Calculated properties

In experiments on HfSiO4 (amorphous), the band gap is 6.0 eV. PBE0@PBE predicts that HfSiO4 [I41/amd] has a calculated band gap of 8.2 eV.
LDA gives zinc-blende GaAs (+2.4% uniaxial strain along [110]) an energy relative to the unstrained cell of 4.541 meV/atom and a uniaxial stress, positive in tension of 2.685 GPa.
r²SCAN gives NiAs-type ScTe (+1.2% uniaxial strain along [0001]) a lowest optical phonon at the zone centre (negative if imaginary) of 118.3 cm⁻¹.
In experiments on unstrained SnO2 (P42/mnm), the electron mass is 0.3 m_e (density-of-states). mBJ gives rutile SnO2 [P42/mnm] (+1.5% biaxial strain in the (001) plane) an electron effective mass of 0.29 m_e.
As measured, unstrained Na2Te (Fm-3m) has a volume of 32.60 Å³/atom (diffraction). PBE predicts that Na2Te [Fm-3m, no. 225] (+0.8% uniaxial strain along [110]) has a volume of 34 Å³/atom.
PBEsol gives RuTi2C2N [P-3m1, no. 164] a formation energy of -0.7 eV/atom.
WC gives zinc-blende AlP [F-43m, no. 216] (-1.6% biaxial strain in the (110) plane) an energy relative to the unstrained cell of 5.832 meV/atom and a mean in-plane stress, positive in tension of -2.825 GPa.
PBEsol gives Cs2ClF [P4/mmm, no. 123] an elastic Debye temperature of 146.7 K.
PBE+D3(BJ) predicts that GaAl3As4 [P-4m2] has a hole mass (harmonic mean over directions) of 0.201 m_e.
SevenNet-0 (machine-learned potential) gives GaBAs2 [I-42d] a bulk modulus of 81 GPa.
PBEsol predicts that ZrWTi2Ge4 [I-4m2, no. 119] has an elastic constant C33 of 328.3 GPa, an elastic constant C44 of 7.03 GPa and a Poisson's ratio (Hill average) of 0.373.
LDA gives LaN2 [Fm-3m, no. 225] a volume of 16 Å³/atom.
MS2 gives Sc3PbC [Pm-3m, no. 221] a calculated band gap of 0.0 eV.
PBEsol gives HfNb3B8 [P6/mmm, no. 191] (remark: doubtful) an energy of mixing from HfB2 and NbB2 in the P6/mmm structure of 2.208 meV/atom.
PBEsol predicts that PtAg2 [P-3m1, no. 164] has a resistivity from phonons at 300 K (in the basal plane) of 2.946 μΩ cm, a resistivity from phonons at 300 K (along c) of 3.783 μΩ cm, an electron-phonon coupling constant λ of 0.159 and an electrons' mean free path at 300 K of 36.28 nm.
Measurements on ZnTe (F-43m) find a volume of 28.08 Å³/atom (diffraction). PBEsol predicts that cubic ZnTe has a volume of 28 Å³/atom.